hexagonal ScB2N3 [No. 176], at the lattice parameters of AlB2N3 | G0W0+BSE | 589 nm refractive index with excitonic contributions included 2.446
wurtzite gallium phosphide, at 4 GPa | GLLB-SC | hole effective mass (harmonic mean over directions) 0.317 m_0 [measured: GaP (sphalerite, F-43m) at ambient pressure: hole mass = 0.67 m_e]
rhombohedral Pt3AgMgSi [No. 160] | DFT-PBEsol | V/N 15.8 Å³/atom
monoclinic Ru2CuPt2Co2 [No. 6] | r²SCAN+rVV10 | density of states within about 0.4 eV of the Fermi energy 1.004 states/eV per atom | near-EF spin polarization -10.12 % | highest spin moment of any atom 2.067 Bohr magnetons
tetragonal Ni2Pt3Co2 [No. 107], uniaxial [110] strain of +1.2% | DFT-PBEsol | density of states within about 0.2 eV of the Fermi energy 1.156 states/eV per atom | near-EF spin polarization -59.60 % | highest spin moment of any atom 1.935 Bohr magnetons | strain energy Es 1.243 meV/atom | uniaxial tensile stress (negative in compression) 2.652 GPa
monoclinic Ga5NiCoLa [No. 5] | DFT-HSE06 | theoretical VBM–CBM gap 0.00 eV
SrCaTi2N4 [P4mm] | MACE-MPA-0+D3(BJ) (machine-learned potential) | V/N 13.8 Å³/atom
Cs4CdZnGe2 [C2/m] | DFT-r2SCAN | hole effective mass (harmonic mean over directions) 0.642 m_0
orthorhombic Ru3Nb2Ta3 [No. 65] | DFT-r2SCAN | density ρ 13.20 g/cm^3 | ⟨dNN⟩ 2.733 angstrom | lattice parameter along the a axis 6.385 angstrom | b 8.957 angstrom | cell parameter along the c axis 4.539 angstrom | average distance from the Ta site to its first coordination shell 2.905 angstrom
trigonal W2Ta3CN4 [No. 156] | DFT-HSE06 | V/N 10.5 Å³/atom
orthorhombic Hg2BeTe3 [No. 36] | PET-OMAD-S+D3(BJ) (machine-learned potential) | modulus of rigidity (Hill average) 18.63 GPa | polycrystalline Young's modulus (Hill) 49.81 GPa | Poisson's ratio from the Hill-averaged bulk and shear moduli 0.337 | polycrystalline longitudinal elastic wave velocity vl 3.132 km s⁻¹ | vt (polycrystal) 1.555 km s⁻¹ | θD from elastic constants 170.1 K
1T-titanium ditelluride | DFT (LDA) | V/N 24.3 Å³/atom [measured: volume = 26.76 Å³/atom (diffraction)]
Ne [P63/mmc], at 1.5 GPa | HSE06+D3 | B0 13 GPa [measured: Ne (solid, Fm-3m) at ambient pressure: bulk modulus = 1 GPa (solid)]
orthorhombic Zn2BaSi2O7 [No. 63], [100]–[001] shear strain: +1.5% | DFT-r2SCAN | ⟨dNN⟩ 1.762 angstrom | shortest Zn–X distance (X in the first shell) 1.944 angstrom | distance from zinc to the furthest atom in its first coordination sphere 1.987 angstrom
MgZn5S6 [C222], -3% uniaxial strain along [001], other dimensions held | M05 | lowest photon energy hν with α ≥ 10 μm⁻¹ 5.736 eV | reflectance at 589 nm 13.76 % | refractive index n (λ = 589 nm) 2.180 | extinction coefficient κ (λ = 589 nm) 0.000 | refractive index n (λ = 193 nm) 3.095 | extinction coefficient κ (λ = 193 nm) 0.595
orthorhombic PtTaTe5 [No. 63], +1.5% equibiaxial strain in (010) | r²SCAN+D3(BJ) | distance from tantalum to the furthest atom in its first coordination sphere 2.969 angstrom | (010) out-of-plane strain -0.988 %
tetragonal Ru5Nb3Ti2 [No. 123] | DFT-r2SCAN | lattice parameter along the a axis 3.080 angstrom | cell parameter along the c axis 16.02 angstrom | density ρ 9.613 g/cm^3 | ⟨dNN⟩ 2.685 angstrom | shortest Ti–X distance (X in the first shell) 2.645 angstrom | distance from titanium to the furthest atom in its first coordination sphere 2.651 angstrom
AlB2-type vanadium diboride [No. 191] | DFT-PBEsol | density ρ 5.233 g/cm^3 | ⟨dNN⟩ 1.908 angstrom | lattice parameter along the a axis 2.983 angstrom | cell parameter along the c axis 2.988 angstrom | mean distance between the vanadium site and the 12 closest atoms 2.280 angstrom [measured: density = 5.1 g/cm³ (hexagonal, theoretical density), a = 2.998 Å]
trigonal Hg2Zn2SSe3 [No. 156], +2.4% equibiaxial strain in (0001) | Stillinger-Weber (force field) | strain energy Es 10.11 meV/atom | average of the two in-plane principal stresses (tension taken as positive) 2.712 GPa
Pd9NiAg2 [P4/mmm] | WC (remark: doubtful: the k-mesh, or the interpolation on it, may be too coarse) | highest spin moment of any atom 0.821 Bohr magnetons
tetragonal perovskite potassium niobate, -2% equibiaxial strain in (110) | GLLB-SC | theoretical VBM–CBM gap 3.76 eV
cubic AlAu2Li [No. 225] | DFT-PBEsol | B0 112 GPa
rhombohedral Al2NiRu4W [No. 166] | DFT-HSE06 (remark: doubtful: it includes the strain energy of another functional's geometry) | heat of formation -0.45 eV per atom
monoclinic indium disilicate [No. 12], uniaxial [001] strain of +2% | DFT-PBEsol | theoretical smallest valence-to-conduction band gap at the same k-point 2.831 eV
L12 Pt3Ti, uniaxial [110] strain of -3% | DFT-PBEsol (remark: doubtful) | density of states within about 0.2 eV of the Fermi energy 0.460 states/eV per atom
ScMnSi [P4/nmm] | DFT-PBEsol | theoretical VBM–CBM gap 0.00 eV
SnMoTe4 [Cm] | rev-vdW-DF2 | V/N 28.6 Å³/atom
orthorhombic Al2GaBN4 [No. 44] | DFT-r2SCAN | hole effective mass (harmonic mean over directions) 1.314 m_0
cubic Y4Po3Te [No. 221] | DFT-PBEsol | density of states within about 0.2 eV of the Fermi energy 0.602 states/eV per atom
tetragonal AlIrNbLi [No. 111], -1.6% equibiaxial strain in (100) | DFT-r2SCAN | cell parameter along the c axis 5.975 angstrom | density ρ 9.111 g/cm^3 | ⟨dNN⟩ 2.607 angstrom | shortest Al–X distance (X in the first shell) 2.590 angstrom | distance from aluminum to the furthest atom in its first coordination sphere 3.172 angstrom | (100) out-of-plane strain 1.713 %
tetragonal VNbLaSi2C [No. 123], at 10 GPa | DFT-PBEsol | volume change -5.573 %
triclinic Ga2Zn3CdAg2S8 [No. 1], at 4 GPa | DFT-PBEsol | electron effective mass 0.16 m_0